Simulation summary

Experiment gives unstrained Rb4SnO4 (P-1) a volume of 22.45 Å³/atom (293 K, diffraction). At the PBE level, Rb4SnO4 (P-1) (+2% uniaxial strain along [100]) shows a volume per atom of 23.9 Å³ per atom. According to SevenNet-l3i5+D3(BJ) (machine-learned potential), Ge2CO2 (I-4m2) (+1% biaxial strain in the (001) plane, other dimensions held) (remark: doubtful: it relaxed to a cell whose proportions differ from the given one's by over 8%) has an energy difference ΔE with respect to the unstrained lattice of 1.648 meV atom⁻¹ and a ⟨σ∥⟩ (tension positive) of 1.943 GPa. According to PBE+U, PbFe₃SeO₈ (Fdd2, #43) has an a-axis length of 5.222 Å, a unit cell dimension b of 10.19 Å and a unit-cell edge length c of 26.55 Å. At the r2SCAN level, potassium tetrafluoroaluminate (I-4m2, #119) shows a formation energy per atom of -3.53 eV/atom. At the PET-MAD-S 1.6 (machine-learned potential) level, ZrHfN₂F₂ (P-4m2, #115) shows an incompressibility of 223 GPa. At the PBE level, LuLa₃O₆ (Cm, #8) (remark: doubtful) shows an electron effective mass m* of 1.61 m_0. According to SevenNet-0 (machine-learned potential), Ag3Zn3InSn (Pm) has a formation energy per atom of -0.01 eV/atom. According to r2SCAN, TaWMoAs3 (Amm2) has a computed Eg of 0.00 eV.